Computed values

Formula  Symmetry  Method  Result  lab value
ordered Sr₀.₂Ca₀.₈O  C2/m  HSE06 hybrid DFT  calculated bandgap 5.2 eV  -
Cu₂₀O₄₀As₇P  P1  r²SCAN+U  E_f -1.1 eV atom⁻¹  -
mercury beryllium sulfide (HgBeS₂)  I4̄2d  an optimally tuned hybrid (PBE-based)  short-range HFX fraction αSR (tuned) 26.5 %; spread of the Wannier function used for tuning 2.40 Å²  -
Ag8Sn3WTe4S8  Cm  r²SCAN+rVV10  V/N 25 Å³/atom  -
PbNb2O6  C2/c  r2SCAN meta-GGA  bulk modulus K 105 GPa  -
Tl₄TeCl₂  I4̄2d  r²SCAN+rVV10  bulk modulus K 25 GPa  -
GdB2O4(OH)  P21  r2SCAN meta-GGA  volumetric mass density 4.80 g/cm³; energy relative to the most stable decomposition products 32 meV/atom; cohesive energy Ec 6.38 eV atom⁻¹  -
magnesium oxide (MgO)  Pm3̄m  r²SCAN+rVV10  calculated bandgap 3.5 eV  MgO (Fm-3m): band gap 7.8 eV
Li2W2O7  P-1  r2SCAN meta-GGA  V/N 12 Å³/atom  volume 12.26 Å³/atom (diffraction)
lithium scandium oxide (LiSc₂O)  R3̄m  r2SCAN meta-GGA  V/N 17 Å³/atom  -
Hf₂SiAsTe₂  P4̄m2  r²SCAN+D4  bulk modulus K 46 GPa  -
barium cobalt ruthenium oxide (Ba₁₂CoRu₃O₂₈)  P1  r2SCAN meta-GGA  E_f -2.0 eV atom⁻¹  -